Simulation summary

According to hybrid DFT (HSE06), CuTe2I (space group P21/c) has a calculated least direct gap of 1.63 eV. Experiment gives it an optical gap of 1.2 eV (single crystal, 298 K, spectral reflectance). At the DFT (r2SCAN) level, rhombohedral AgBe3LuS5 (space group R3m) shows a density of 4.48 g/cm³ and a cohesive energy of 4.60 eV/atom. According to hybrid DFT (HSE06), hexagonal AlN (space group P63/mmc) has an energy of formation of -1.28 eV per atom. In the lab, AlN (hexagonal, P63mc) shows a formation enthalpy of -318.6 kJ/mol. At the r²SCAN+rVV10 level, orthorhombic In2Se2Te3 (space group Cmc21) shows a volume of 32.4 Å³ per atom. At the hybrid DFT (HSE06) level, monoclinic Cu2Ga2SeTe3 (space group C2) shows a calculated band gap of 1.28 eV. At the DFT (r2SCAN) level, tetragonal Cu2NaP2 (space group I4/mmm) shows a volume of 14.9 Å³ per atom. At the a calculation of effective masses (r²SCAN on HSE06's structure, without spin-orbit coupling) level, K2PdCl6 (space group Fm-3m) shows a hole mass in the lightest direction of 2.12 mₑ, a hole mass in the heaviest direction of 2.12 mₑ, a holes' distance to the next band at their edge of 0.00 eV, an electrons' least distance to the next band, among the states near their edge of 0.68 eV, a holes' least distance to the next band, among the states near their edge of 0.00 eV and a greatest mass of either carrier in any direction in r2SCAN of 2.12 mₑ. According to HSE06, of the electrons alone, at long wavelengths, monoclinic NOP (space group Cc) has a birefringence of 0.170 and a refractive index of 1.706. At the DFT (r2SCAN) level, sperrylite (As2Pt) shows an energy of formation of -0.59 eV per atom. In the lab, it shows a formation enthalpy of -176 kJ/mol (give or take 0.051, at 298 K, from decomposition pressures by torsion effusion). According to PBEsol, Reuss's bound at 300 K, CaWO4 (space group I41/a) has a Reuss bulk modulus at 300 K by PBEsol of 76 GPa. In the lab, it shows a bulk modulus of 77.28 GPa (tetragonal, 295 K, Hill average of measured adiabatic single-crystal elastic constants). At the DFT (r2SCAN) level, monoclinic Br2S2Sn3 (space group C2/m) shows an electronic permittivity by r2SCAN of 8.59. At the DFT (r2SCAN) level, Rb2TeO3 (space group P-3) shows a calculated Kane energy of the transition across the least direct gap of 0.57 eV. At the DFT (r2SCAN) level, trigonal B2Ru2Ta (space group P31) shows an energy of formation of -0.52 eV per atom. According to DFT (r2SCAN), tetragonal Na2S4SiZn (space group I-4) has a volume of 22.0 Å³ per atom. According to hybrid DFT (HSE06), trigonal H3NO3Sb2 (space group P31m) has a calculated least direct gap of 3.86 eV. At the HSE06+D3 level, hexagonal Cl2Zr (space group P-6m2) shows an energy of formation of -1.91 eV per atom. When Cl2Zr (phase not stated) is measured, the formation enthalpy is -1.734 eV/atom (298.15 K). According to hybrid DFT (HSE06), trigonal MgO6Sb2 (space group P312) has a net moment of 0.00 μB per atom. At the PBEsol, on the structure from r²SCAN+rVV10 level, monoclinic ClI2Ir (space group C2/m) shows an electronic permittivity in PBEsol of 6.64. According to r²SCAN+rVV10, Na6CdTe4 (space group P-42m) has a largest coupling of a longitudinal thickness vibration of 0.1 %, a largest longitudinal piezoelectric strain coefficient of 2.6 pC/N, a largest longitudinal piezoelectric stress coefficient of 0.05 C/m², a largest transverse coefficient e31,f of a clamped film of 0.07 C/m², a largest longitudinal piezoelectric voltage coefficient of 34.7 mV m/N and a largest harvesting figure e31,f²/ε of 0.1 GPa. According to r²SCAN+rVV10, orthorhombic HgIn5Ni6 (space group Pmm2) has a spin polarisation of the current, negative for the minority spin of 0.0 %, a root-mean-square Fermi velocity of 6.17 10⁵ m/s, a lowest plasma frequency of any direction of 2.45 eV, a resistivity times mean free path of 15.2 10⁻¹⁶ Ω m², a resistivity times mean free path, along the best axis of 6.9 10⁻¹⁶ Ω m² and a resistivity times mean free path, along the worst axis of 41.7 10⁻¹⁶ Ω m². According to DFT (r2SCAN), orthorhombic Ba2HfSe2Te2 (space group Pbam) has an electronic permittivity of 7.09. According to r²SCAN+rVV10, tetragonal CdGeTe4Tl2 (space group I-42m) (remark: without LO-TO splitting) has a top optical phonon of 220 cm⁻¹. According to r²SCAN+rVV10, monoclinic O2Si (space group Cc) has a calculated band gap of 6.30 eV. As measured, O2Si (phase not stated) has a band gap of 8.6 eV (bulk). At the DFT (r2SCAN) level, orthorhombic Li2O6TeTi (space group Pnn2) shows an energy of formation of -2.19 eV per atom. According to DFT (r2SCAN), rhombohedral GaMg2O6Sb (space group R3) has a density-of-states mass of the electrons of 0.36 mₑ, an electron mass in the lightest direction of 0.34 mₑ, an electron mass in the heaviest direction of 0.38 mₑ, an electrons' distance to the next band at their edge of 4.51 eV, a density-of-states mass of the holes of 9.43 mₑ and a hole mass in the lightest direction of 3.02 mₑ. According to DFT (r2SCAN), rhombohedral In2Rh3Se2 (space group R-3m) has an energy of formation of -0.52 eV per atom. According to DFT (r2SCAN), CHf2S MAX phase has a lowest plasma frequency of any direction of 2.76 eV, a highest plasma frequency of any direction of 3.69 eV, a root-mean-square Fermi velocity of 6.78 10⁵ m/s, a resistivity times mean free path of 30.5 10⁻¹⁶ Ω m², a resistivity times mean free path, along the best axis of 26.0 10⁻¹⁶ Ω m² and a resistivity times mean free path, along the worst axis of 46.5 10⁻¹⁶ Ω m². According to r²SCAN+rVV10, harmonic, tetragonal BaRh2Sb2 (space group I4/mmm) (element: Sb) has a lowest optical phonon at Γ (negative if imaginary) by r2SCAN of 85 cm⁻¹, a highest phonon at Γ without the LO shift by r2SCAN of 221 cm⁻¹, a lowest phonon among the waves that double the cell (negative if imaginary) by r2SCAN of 41 cm⁻¹, a most imaginary phonon (negative, or 0 if there is none) by r2SCAN of 0 cm⁻¹, a top of the phonon spectrum by r2SCAN of 227 cm⁻¹ and a mean phonon frequency by r2SCAN of 131 cm⁻¹. At the r²SCAN+rVV10 level, tetragonal Ag2HgI4 (space group I-42m) shows a volume of 36.5 Å³ per atom. Experimentally, Ag2HgI4 (I-4) has a volume of 36.01 Å³/atom (diffraction). At the r²SCAN+D3 level, tetragonal H2LiN (space group I-4) shows a net moment of 0.00 μB per atom. At the hybrid DFT (HSE06) level, Al2O4Zn spinel shows a calculated least direct gap of 5.99 eV. According to r²SCAN+rVV10, Tl4(HAsO4)2·H2O (space group C2) has a volume of 15.2 Å³ per atom.